hybrid DFT (HSE06) run on Li5Mo3O8 in R3m finished: calculated least direct gap = 0.76 eV
DFT-PBE run on O2RbRh in R-3m finished: volume = 14 Å³ per atom
DFT (r2SCAN) run on Cl6LuY in R3 finished: electronic permittivity by r2SCAN = 2.87
DFT (r2SCAN) run on Sr2CaMoO6 in P21/c finished: density = 4.90 g/cm³, energy above competing phases = -31 meV/atom, cohesive energy = 5.77 eV/atom
hybrid DFT (HSE06) run on NaO2Sc in I41/amd finished: volume = 11 Å³ per atom [expt.: NaO2Sc (R-3m): volume = 11.77 Å³/atom (diffraction)]
r2SCAN+rVV10 run on Sc3SeBr7 in P3m1 finished: net moment = 0.0 μB per atom
DFT (r2SCAN) run on calcite-type scandium orthoborate finished: volume = 10 Å³ per atom [expt.: volume = 9.93 Å³/atom (diffraction)]
DD-RSH-CAM with spin-orbit coupling run on Cs2KP in F-43m finished: calculated excess of the least direct gap over the band gap by DD-RSH-CAM = 0.27 eV
DFT (r2SCAN) run on O3SbV in R-3 finished: density = 4.70 g/cm³, energy above competing phases = 21 meV/atom, cohesive energy = 5.18 eV/atom
DFT (r2SCAN) run on Ta3AlC2 in P63/mmc finished: density = 12.45 g/cm³, energy above competing phases = -16 meV/atom, cohesive energy = 7.77 eV/atom, states at Fermi level = 0.07 per eV per atom [expt.: density = 12.2 g/cm³ (theoretical density from lattice parameters)]
DFT (r2SCAN) run on palladium difluoride (PdF2) in Pbca finished: energy of formation = -1.4 eV per atom [expt.: PdF2 (phase not stated): formation enthalpy = -112 kcal/mol (298 K)]
PBE+U linear response, Monte Carlo run on Br3CoTl in R-3c, transition: Néel finished: Néel temperature by linear response = 177 K